{"formula": "I2Mg2Po", "sg": "R-3m", "case": "temperature: 300, bands: hse06, carriers: holes, doping: 19", "xc": "strained cells' stresses (r2SCAN+rVV10)", "longitudinal modulus, as AMSET was given it [GPa]": 41}
{"formula": "thorium ditelluride", "sg": "Immm", "xc": "r2SCAN+rVV10", "calculated band gap [eV]": 0.00}
{"formula": "ClCsF2Pb", "sg": "I4mm", "xc": "r2SCAN+rVV10", "net moment [μB/atom]": 0.00}
{"formula": "BrLu", "sg": "R-3m", "xc": "r2SCAN+rVV10", "remark": "the magnetic order is undecided", "net moment [μB/atom]": 0.34}
{"formula": "ZrNBr", "sg": "Pmmn", "xc": "r2SCAN+D4", "remark": "or more", "electron mass in the heaviest direction [mₑ]": 50}
{"formula": "TeO2", "sg": "Pma2", "xc": "r2SCAN+rVV10", "calculated least direct gap [eV]": 3.21, "observed": "TeO2 (alpha-TeO2 (paratellurite), P41212): smallest direct gap = 3.79 eV (powder, diffuse reflectance spectroscopy)"}
{"formula": "As2Ba2CuLi", "sg": "P-6m2", "xc": "r2SCAN+rVV10, averaged at 300 K", "mean hole mass [mₑ]": 0.36}
{"formula": "Cs2Te4O9", "sg": "R3m", "xc": "r²SCAN", "volume [Å³/atom]": 20.4}
{"formula": "monoclinic silicon monoarsenide", "xc": "HSE", "calculated band gap [eV]": 1.53, "observed": "band gap = 1.45 eV (powder, diffuse reflectance)"}
{"formula": "GaAl2", "sg": "I4/mmm", "xc": "r²SCAN", "width of the hyperbolic range of photon energy [eV]": 0.00, "chroma C*": 1, "lightness L*": 97, "redness a*": 0.00, "yellowness b*": -1, "least plasma energy over polarisations [eV]": 11.22}
{"formula": "BaSbO3", "sg": "R-3", "xc": "HSE", "calculated least direct gap [eV]": 2.84, "density [g/cm³]": 6.72, "observed": "BaSbO3 (breathing-distorted cubic perovskite, Fm-3m): smallest direct gap = 2.54 eV (powder, 300 K, diffuse reflectance spectroscopy)"}
{"formula": "B4BeNi4", "sg": "C2/m", "xc": "r²SCAN", "shear modulus [GPa]": 116.3, "Young's modulus [GPa]": 303}